Crystal, Symmetry, System, Functional, Calculated E_gap [eV], measured
Pb2BiTaO6, Pmm2, -, PBE0@PBE, 2.99, -
monoclinic TaW5N6, Pm, -, r2SCAN meta-GGA, 0.00, -
tetragonal Pb2ZrTiO6, P4/mmm, -, HSE06 hybrid DFT, 2.85, -
orthorhombic Zr2Ti2CrN5, Immm, "ε_[100] = +4.5%, uniaxial", rSCAN, 0.00, -
monoclinic HfMo2Cr, P2/m, +1.12% [010]/[100] shear strain, DFT (PBEsol), 0.00, -
orthorhombic NaKH2S2, Pccm, -, DFT (PBE), 2.98, -
GeSiO4, P21212, -, HSE06@PBE, 5.23, -
trigonal ordered In0.5Ga0.5N, P3m1, -2% (0001) biaxial strain, DFT (PBE), 0.37, "In0.5Ga0.5N (alloy, wurtzite, P63mc): band gap = 1.75 eV (film, 295 K, optical absorption)"